[r²SCAN+rVV10] tetragonal CaTlBi₂ [#123], (100) surface: surface energy per unit area = 0.5 J/m^2
[DFT (r2SCAN)] auricupride (Cu₃Au): formation energy per atom = 0.0 eV per atom [expt.: formation enthalpy -29 kJ/mol (320 K)]
[G0W0 with the Bethe-Salpeter equation (from r²SCAN)] tetragonal Ti₄SnO₁₀ [#136]: calculated G0W0+BSE optical gap = 3.23 eV, G0W0-BSE energy of the first direct exciton = 3.23 eV, calculated excitonic binding energy entering the optical bandgap = 0.29 eV
[DFT (LDA)] Heusler MgNi₂Sb: modulus of rigidity = 49 GPa, Young's modulus = 132 GPa